DFT results

Compound & Space group & System & Functional & Remark & Volume [Å³ per atom] & measured \\
\hline
HfSiC$_2$ & #160 & - & PBEsol & - & 13 & - \\
beta-carborundum & - & under uniaxial strain of +2% in the [110] direction & PBE+D3 & doubtful & 10 & unstrained SiC (F-43m): volume = 10.35 Å³/atom (diffraction) \\
α-ditantalum carbide & #164 & - & rev-vdW-DF2 & - & 14 & volume = 13.77 Å³/atom (293 K, diffraction) \\
hexagonal NiSe & P63/mmc & - & RPBE & - & 16 & volume = 15.55 Å³/atom (diffraction) \\
hcp elemental thallium & - & - & PET-OMat-S (machine-learned potential) & - & 32 & volume = 28.57 Å³/atom (297 K, diffraction) \\
CoCuAl2 & Fm-3m & - & EAM (force field) & - & 13 & - \\
YSi$_2$ (yttrium disilicide) & #191 & - & LDA & - & 18 & volume = 17.53 Å³/atom (diffraction) \\
Mo$_2$Ti & #139 & - & r2SCAN & - & 16 & - \\
AlGa$_2$P$_3$ & #119 & - & GFN1-xTB (tight binding) & - & 22 & - \\
NbAs & I41md & at 10 GPa & PET-OMAD-S (machine-learned potential) & - & 16 & NbAs (I41md) at ambient pressure: volume = 17.39 Å³/atom (diffraction) \\
B2 AlIr & - & - & PBEsol & - & 13 & - \\
ZnAl2Se4 & I-4 & - & PBEsol & - & 24 & volume = 23.58 Å³/atom (diffraction) \\
body-centered cubic columbium & - & - & WC & - & 18 & volume = 18.07 Å³/atom (diffraction) \\
In$_2$AlSc & #123 & - & PET-OMAD-S (machine-learned potential) & - & 20 & - \\
Mg2Sb & Fm-3m & - & LDA & - & 26 & - \\
Zr$_4$C$_3$N & #221 & - & PET-OMAD-S (machine-learned potential) & - & 12 & - \\